Simulation summary

DFT-r2SCAN gives GaAlO3 [Cc] an optical dielectric constant calculated with r2SCAN of 2.69.

r²SCAN+rVV10 predicts that LiScS2 [P3m1] has a ΔH_f of -2.00 eV/atom.

r²SCAN+rVV10 predicts that scheelite-type AgReO4 has a highest zone-centre vibrational wavenumber excluding the longitudinal-optical (LO) shift of 955 cm^-1, a wavenumber of the most intense Raman band in the 120–400 cm⁻¹ region of 329 cm^-1, a Raman efficiency of the most intense line between 120 and 400 cm⁻¹ of 571.5 10⁻⁹ per cm and steradian, a peak area of the strongest Raman mode in the 120–400 cm⁻¹ region normalized to the area of the entire spectrum of 10 % and a differential Raman cross-section per unit volume summed over all non-LO lines between 120 and 400 cm⁻¹ of 1384.3 10⁻⁹ per cm and steradian. In the lab, AgReO4 (I41/a) shows a highest zone-centre phonon of 943 cm⁻¹ (powder, Raman).

DFT-r2SCAN predicts that Zr3Si4Se [Pmmn] (spin-orbit: if heavy) has a ρ_ph(300 K) along the best-conducting direction (r2SCAN, SOC-corrected where applicable) of 25.99 μΩ·cm, a maximum-to-minimum directional resistivity ratio from r2SCAN with any spin-orbit coupling correction of 4.84, a phonon-limited electrical resistivity at 77 K from the Ziman formula of 3.39 μΩ·cm, a r2SCAN phonon-limited temperature coefficient of resistivity α at 300 K with any correction for spin-orbit coupling of 0.405 % per K, a Drude momentum relaxation time of electrons at 300 K in r2SCAN, with any spin-orbit coupling correction included of 15.1 fs and a plasma frequency (r2SCAN, with any SOC correction) of 2.92 eV.

DFT-PBEsol predicts that Ti3BeB5 [R32] has a phonon-limited electrical resistivity at 300 K in the lowest-resistivity direction of 6.22 μΩ·cm, a ratio of the resistivity along the least conductive direction to that along the most conductive of 1.16, a phonon-limited electrical resistivity at 77 K from the Ziman formula of 0.19 μΩ·cm, a phonon-limited TCR at 300 K of 0.538 % per K, an electron momentum relaxation time at 300 K (Drude model) of 29.9 fs and a Drude plasma frequency ω_p from PBEsol of 5.01 eV.

DFT-PBEsol gives ReBe3 [Pm-3m] an atomic volume of 9.5 Å³/atom.

r²SCAN+rVV10 predicts that In2Te [P4/nmm] has an atomic volume of 29.2 Å³/atom.

DFT-r2SCAN predicts that Te2Se [P21/c] has a ΔH_f of 0.01 eV/atom.

r²SCAN, from the optical spectrum predicts that Sc7Ti2TaN10 [P63/mmc] has an intraband plasma frequency of 3.10 eV.

DFT-r2SCAN predicts that a (114)-oriented surface of NaMg4V3O12 [I-42d] (remark: may be polar) has an E_surf of 1.14 J m⁻².

Boltzmann equation in r²SCAN gives BeSiN2 [Pmc2_1] a r2SCAN BTE coherent share of κ_lat at 300 K of 0.06 %, a κ_L,max/κ_L,min at 300 K (r2SCAN, BTE) of 1.94, a worst-direction phonon thermal conductivity k_ph at 300 K (Boltzmann transport, r2SCAN) of 141.45 W/(m K), an average phonon linewidth-to-frequency ratio at 300 K from the Boltzmann transport equation with r2SCAN of 0.15 % and an average lattice thermal conductivity at 300 K (r2SCAN) of 195.0 W/(m K).

r²SCAN+rVV10 predicts that Sc3Se4 [Pm-3m] has a magnetic moment of 0.00 μB per atom.

DFT-r2SCAN gives RbLiN2 [Pmmm] a crystallographic density D_x of 2.48 g/cc, a decomposition energy ΔE_d (compound minus competing phases) of 210 meV atom⁻¹, an atomisation energy per atom of 3.04 eV/atom and an electronic density of states at the Fermi level N(E_F) of 0.36 per eV per atom.

DFT-r2SCAN predicts that SrAl4C2N2 [P42/m] has a magnetic moment of 0.00 μB per atom.

DFT-r2SCAN gives LiNi2Si [Fm-3m] a rigidity modulus of 70 GPa and a modulus of elasticity of 183 GPa.

DFT-HSE06 gives Hf3O3N2 [R-3m] a calculated bandgap of 3.79 eV.

r²SCAN+U predicts that CaGdTiMoO6 [P2_1] has a frequency of the lowest-lying optic mode at the zone centre of 95 cm^-1.

DFT-r2SCAN gives CuAg2In7 [I4/mmm] (without spin polarization) a crystallographic density D_x of 7.87 g/cc, an atomisation energy per atom of 2.65 eV/atom and an electronic density of states at the Fermi level N(E_F) of 0.347 per eV per atom.

HSEsol gives CsBiHgS3 [Cmcm] a ΔH_f of -0.63 eV/atom.

HSE06+D3 gives GaSCl [Pmn2_1] a ΔH_f of -1.06 eV/atom.

DFT-PBEsol predicts that CaGaC3 [P6/mmm] has an electrical resistivity of a square nanowire 8 nm wide at 300 K of 25.2 μΩ·cm.

r²SCAN+rVV10 gives NaLiTe6 [P3m1] a rigidity modulus of 21 GPa and a modulus of elasticity of 54 GPa.

r²SCAN+rVV10 predicts that the (120) surface of SOF2 [Pmn21] has an E_surf of 0.10 J m⁻².

DFT-r2SCAN gives a (112)-oriented surface of Sr4AgHgSnSb [P4/mmm] an E_surf of 0.58 J m⁻².

r²SCAN+U predicts that NbMoO4 [I41md] has a calculated Kane energy parameter of the lowest vertical band-to-band transition of 0.10 eV, a calculated absorption onset relative to the band gap of 0.08 eV, a birefringence at 589 nm of 0.707 and a real refractive index (589 nm) of 2.90.

DFT-r2SCAN gives Be2Ge3O8 [Pmn2_1] a bulk elastic modulus of 236 GPa.

DFT-r2SCAN gives CrTiTaO6 [P312] a rigidity modulus of 138 GPa and a modulus of elasticity of 351 GPa.

r²SCANh gives Cu2AuTaTe4 [P-42m] a calculated bandgap of 1.60 eV.

r²SCAN+rVV10 gives DyS2 [P2_1/c] a ΔH_f of -2.06 eV/atom.

DFT-r2SCAN predicts that TiSb [P63/mmc] has a maximum on-site magnetic moment of 0.57 μB, a μ_0M_s of 0.00 T, a magnitude of the spin polarisation P at the Fermi energy of 0.00 % and an energy advantage of parallel spin alignment over the best alternative arrangement of -8 meV per magnetic atom.

r²SCAN+rVV10 predicts that a (114)-oriented surface of CsAsTe [P-42_1c] has an E_surf of 0.23 J m⁻².

DFT-r2SCAN gives Tc7H [R-3] a magnetic moment of 0.00 μB per atom.